MnSe (P63/mmc) (at 4 GPa) was studied in GGA-PBEsol (remark: not the ground state; doubtful), where its lattice constant c equals 5.528 Å. Experiment gives MnSe (NiAs type, P63/mmc) at ambient pressure a = 3.87, c = 6.3 Å (powder, 4.2 K, neutron diffraction).
Ru2CoNiAl4 (R-3m, #166) was studied in SevenNet-0 (machine-learned potential), where its elastic constant C44 equals 42.21 GPa.
Ga2Al3P3As2 (R3m, #160) (ε = +2.25% along [0001], all other strain components zero) was studied in GFN1-xTB (tight binding), where its energy relative to the unstrained cell equals 4.220 meV/atom and its uniaxial stress, positive in tension equals 2.680 GPa.
KBiHf2O6 (Pmm2) (+3% uniaxial strain along [010], other dimensions held) was studied in SCAN, where its energy relative to the unstrained cell equals 9.398 meV/atom and its uniaxial stress, positive in tension equals 7.164 GPa.
Within GGA-PBEsol, GaAlN2 (P3m1, #156) (ordered P3m1 structure with 50% unlike-atom pairs) is found to have a lattice constant a of 3.146 Å, a lattice constant c of 10.19 Å, a density of 4.742 g/cm³ and a mean distance to the nearest neighbour of 1.909 Å.
Within GGA-PBE, HfZr4CN4 (R3m) (-1.5% biaxial strain in the (0001) plane) is found to have a density of states within about 0.2 eV of the Fermi level of 0.310 states/eV per atom, an energy relative to the unstrained cell of 8.115 meV/atom and a mean in-plane stress, positive in tension of -7.150 GPa.
Within MACE-MPA-0 (machine-learned potential), InAlPBi (R3m, #160) (with the lattice vectors of InAlPSb) is found to have a lowest optical phonon at the zone centre (negative if imaginary) of 42.69 cm⁻¹.
Within HSE06@PBE, sphalerite (ZnS) is found to have a calculated band gap of 3.4 eV. In the lab, ZnS (F-43m) shows a band gap of 3.6 eV (β, 0 K).
Within PBE+U, CoV2O5 (Cc, #9) is found to have a volume of 11 Å³ per atom.
Within GFN1-xTB (tight binding), simple cubic Ge is found to have a volume of 20 Å³ per atom. Measurements on Ge (Fd-3m) find a volume of 22.63 Å³/atom (298 K, diffraction).
Within GGA-PBE, hexagonal Ce3Al is found to have a volume of 26 Å³ per atom. Experimentally, Ce3Al (P63/mmc) has a volume of 29.27 Å³/atom (diffraction).
GaB3N2As2 (Cm, #8) (with the lattice vectors of GaB3N2P2) was studied in PBE+D3(BJ), where its density of states within about 0.2 eV of the Fermi level equals 0.121 states/eV per atom.